## tetragonal Ga2SiSe in I-42d, #122, temperature: 300, grain: 20
Boltzmann equation in PET-MAD, on a structure that the potential relaxed and DFT didn't results
κ_C/(κ_P + κ_C) at room temperature (phonon BTE, ML potential): 1.30 %
four-phonon scattering fraction for heat-carrying phonons at room temperature (BTE, MLIP): 9.6 %
Λ at κ_cum/κ_L = 0.5 (MLP-based phonon BTE, 300 K): 106.8 nm
κ_ph(300 K) along a from Boltzmann transport with a machine-learned force field: 10.72 W/(m·K)
lattice thermal conductivity along the b axis at room temperature from the Boltzmann transport equation with a machine-learning potential: 10.72 W/(m·K)
c-axis lattice thermal conductivity at room temperature from the Boltzmann transport equation with a machine-learned potential: 9.55 W/(m·K)

## AgCd2GaTe4 in I-42m
r2SCAN+rVV10 results
r2SCAN phonon thermal conductivity in the a direction at room temperature from Boltzmann transport theory: 2.01 W/(m·K)
b-axis lattice thermal conductivity at room temperature from the Boltzmann transport equation with r2SCAN: 2.01 W/(m·K)
lattice thermal conductivity along the c axis at room temperature (BTE, r2SCAN): 2.12 W/(m·K)
phonon mean-free-path at a normalised accumulated thermal conductivity of 0.5 at room temperature (Peierls–Boltzmann equation, r²SCAN): 87.0 nm
isotropic average of the lattice thermal conductivity tensor at room temperature without isotopic disorder (phonon Boltzmann equation, r2SCAN meta-GGA): 2.06 W/(m·K)
4-phonon to total scattering rate ratio for heat-carrying modes (phonon BTE, r2SCAN, 300 K): 26.9 %

## hexagonal ErHSe in P-6m2, #187, start: r²SCAN
GW (G0W0@r2SCAN) results
remark: 4f levels left out
calculated E_g: 2.72 eV

## tetragonal AuRuLaGe2 in P4/nmm, #129
r2SCAN meta-GGA results
mass density: 9.74 g/cc
energy above the convex hull of competing phases: 96 meV atom⁻¹
E_coh: 4.89 eV per atom
D(E_F): 0.63 per eV per atom

## rosiaite-type SrSb2O6
Boltzmann equation in r2SCAN results
max/min LTC anisotropy at room temperature (DFT-r2SCAN + BTE): 2.66
r2SCAN BTE phonon thermal conductivity κ_ph in the direction of poorest heat conduction at room temperature: 4.89 W/(m·K)
mode-averaged phonon linewidth normalized by frequency at room temperature with the r2SCAN meta-GGA: 1.0 %
r2SCAN BTE lattice thermal conductivity at room temperature, averaged over x, y and z: 10.29 W/(m·K)

## tetragonal GaMg2CuSe4 in I-42m, #121
perturbation theory (r2SCAN) results
high-frequency dielectric constant ε_∞ used in the AMSET calculation: 6.1

## hexagonal Fe2Mn3Si3 in P63/mcm, #193
r2SCAN meta-GGA results
net magnetization: 1.61 μB per atom

## cubic GaLiK2F6 in Fm-3m, #225, (210) facet
r2SCAN meta-GGA results
surface energy γ: 0.56 J/m²

## Ir7Pt in Fm-3m
r2SCAN+rVV10 results
principal plasma energy ratio ħω_p,mid/ħω_p,max: 1
flat-surface solar absorptance: 19 %
daylight transmittance at a film thickness of 10 nm: 10 %
plasmonic FOM (−Re ε/Im ε) at 633 nm: 0.71
R(633 nm): 76 %
polarization-dependent reflectance difference (633 nm): 0 points

## cubic InY3O6 in Ia-3, #206
HSEsol results
calculated smallest direct gap: 4.05 eV
mass density: 5.63 g/cc
energy above the convex hull of competing phases: 30 meV atom⁻¹
observed: Y1.5In0.5O3 (alloy, Ia-3): band gap = 4.7 eV (film, UV-vis transmission)

## Ti10Ge3As3 in P-62m
r2SCAN meta-GGA results
mass density: 6.01 g/cc
energy above the convex hull of competing phases: 14 meV atom⁻¹
E_coh: 5.06 eV per atom
D(E_F): 0.68 per eV per atom

## zinc-blende CaS
r2SCAN meta-GGA results
net magnetization: 0.00 μB per atom

## monoclinic PdCaSr3 in Cm, #8
r2SCAN meta-GGA results
G-modulus: 9 GPa
modulus of elasticity in tension: 23 GPa

## T2-Al2MgC2
evGW0 results
calculated E_g: 2.86 eV

## hexagonal Ag5Sr in P6/mmm, #191
r2SCAN meta-GGA results
mass density: 8.02 g/cc
energy above the convex hull of competing phases: -25 meV atom⁻¹
E_coh: 2.87 eV per atom
D(E_F): 0.38 per eV per atom
observed: density = 8.16 g/cm³ (hexagonal)

## Zn3V2O8 in C2/m
r2SCAN+U results
V/N: 11.0 Å³ per atom